Calculated properties

r2SCAN run on Ga3C (space group P6/mmm) finished: volume = 16.0 Å³/atom
r2SCAN run on monoclinic thulium(III) sulfide (Tm2S3) (space group #12) finished: volume = 24.4 Å³/atom; vs measured: Tm2S3 (R-3c): volume 24.11 Å³/atom (diffraction)
r2SCAN run on orthorhombic Mg4 O5 Sr1 (space group #59) finished: volume = 10.8 Å³/atom
r2SCAN run on orthorhombic Cu2 Hf1 Ru5 (space group #28) finished: volume = 14.0 Å³/atom
r2SCAN run on rhombohedral Fe5 Ir12 La2 (space group #166) finished: volume = 15.8 Å³/atom
r2SCAN run on tetragonal Ag2 Ga1 Ir1 (space group #99) finished: volume = 15.8 Å³/atom
r2SCAN run on hexagonal Cu1 Mo1 N4 Zr2 (space group #187) finished: volume = 12.3 Å³/atom
r²SCAN+rVV10 run on orthorhombic S4 Si3 (space group #19) finished: volume = 24.4 Å³/atom
r2SCAN run on rhombohedral Al2 La1 O6 Y1 (space group #155) finished: volume = 10.6 Å³/atom
r2SCAN run on CsK2LiGe2Si2 (space group Pnma) finished: volume = 31.2 Å³/atom
r²SCAN+U+rVV10 run on monoclinic Nd1 Ni2 O6 Sb1 (space group #12) finished: volume = 13.1 Å³/atom
r²SCAN+rVV10 run on tetragonal Co2 Ge2 Mo1 Ti1 (space group #122) finished: volume = 14.4 Å³/atom
r2SCAN run on cubic Co2 Nb1 W1 (space group #225) finished: volume = 14.0 Å³/atom
r2SCAN run on α-divanadium carbide finished: volume = 10.8 Å³/atom; vs measured: volume 10.99 Å³/atom (diffraction)
r²SCAN+rVV10 run on monoclinic In1 Nb1 Ru1 S5 (space group #6) finished: volume = 19.9 Å³/atom
r2SCAN run on orthorhombic Co2 Mn1 Si1 (space group #44) finished: volume = 11.3 Å³/atom; vs measured: Co2 Mn1 Si1 (Fm-3m): volume 11.09 Å³/atom (diffraction)
r²SCAN+rVV10 run on Cu4AgZn4Ga (space group P4/m) finished: volume = 13.0 Å³/atom
r2SCAN run on orthorhombic C1 Ta3 Ti1 (space group #38) finished: volume = 15.7 Å³/atom
r2SCAN run on ZrNbWN5 (space group P21) finished: volume = 13.2 Å³/atom
r²SCAN+rVV10 run on CuMgAlTe3 (space group P222) finished: volume = 29.0 Å³/atom
r2SCAN run on Pa2IrAl3 (space group P63/mmc) finished: volume = 18.7 Å³/atom
r²SCAN+U run on triclinic I6 In1 Ni1 Tl1 (space group #2) finished: volume = 46.6 Å³/atom
r²SCAN+rVV10 run on CoGaSe3 (space group P1) finished: volume = 22.0 Å³/atom
r2SCAN run on C14 CeOs2 (space group #194) finished: volume = 18.2 Å³/atom